First-principles data

Q: What does DFT-PBEsol give for a two-dimensional crystal of WS$_{2}$ (+2% biaxial strain in its plane)?
A: The E$_{vac}$ − E$_{CBM}$ is 4.17 eV.

Q: What does DFT-PBEsol give for MgCu$_{2}$ Laves phase?
A: The D(E) averaged from about 0.2 eV below to about 0.2 eV above E$_{F}$ is 0.408 states/eV per atom and the T$_{m}$ is 1161 K.
Experiment gives MgCu2 (Fd-3m) a melting point of 1092 K (thermal analysis).

Task: estimate the PBE+D4 result for As2S3 (space group C2/m).
Answer: V/N 20.3 Å³ per atom
Measurements on As2S3 (P21/c) find a volume of 23.38 Å³/atom (diffraction).

Q: What does MACE-MPA-0 (machine-learned potential) give for GeTiO$_{4}$ (space group F$\bar{4}$3m)?
A: The ΔH$_{f}$ is -2.46 eV per atom.

Q: What does DFT-r2SCAN give for MnFe$_{6}$Pt (space group Cmmm) (at 4.5 GPa)?
A: The D(E) averaged from about 0.2 eV below to about 0.2 eV above E$_{F}$ is 0.543 states/eV per atom, the spin polarisation in the vicinity of the Fermi level is -54.63 % and the largest atomic spin magnetic moment is 3.142 Bohr magnetons.

Task: estimate the WC result for α-SnO (space group P4/nmm).
Answer: calculated electronic band gap 0.33 eV
Experimentally, SnO (P4/nmm) has a band gap of 0.7 eV (indirect, approximate).

Task: estimate the PBE+D3(BJ) result for SbBr$_{3}$ (space group C2/m) (-1.6% uniaxial strain along [100]).
Answer: V/N 33.6 Å³ per atom
Experiment gives unstrained SbBr3 (P212121) a volume of 34.39 Å³/atom (diffraction).

Q: What does PET-OMat-S+D3(BJ) (machine-learned potential) give for Sn$_{3}$SSe$_{5}$ (space group P3m1)?
A: The lowest Γ-point phonon frequency excluding acoustic modes (imaginary reported as negative) is 20.36 cm^-1.

Task: estimate the DFT (LDA) result for NiSb2 (space group Pnnm) (-0.5% biaxial strain in the (010) plane).
Answer: V/N 20.2 Å³ per atom
Measurements on unstrained NiSb2 (Pnnm) find a volume of 20.95 Å³/atom (diffraction).

Q: What does r²SCAN+D3(BJ) give for a two-dimensional crystal of In$_{6}$Se$_{5}$S (+2% uniaxial strain along a shortest lattice vector, other dimensions held) (remark: doubtful)?
A: The directional harmonic mean hole mass ⟨1/m$_{h}$*⟩⁻¹ is 5.560 m0.

Task: estimate the TPSS result for WMoS4 (space group P-6m2).
Answer: calculated electronic band gap 0.81 eV
Experiment gives WMoS4 (alloy, P63/mmc) a band gap of 1.4 eV (photoluminescence at ambient conditions).

Task: estimate the DFT-PBE result for a sheet of CoCl2 (+1% uniaxial strain along a shortest lattice vector).
Answer: net spin moment 1.00 μ_B/atom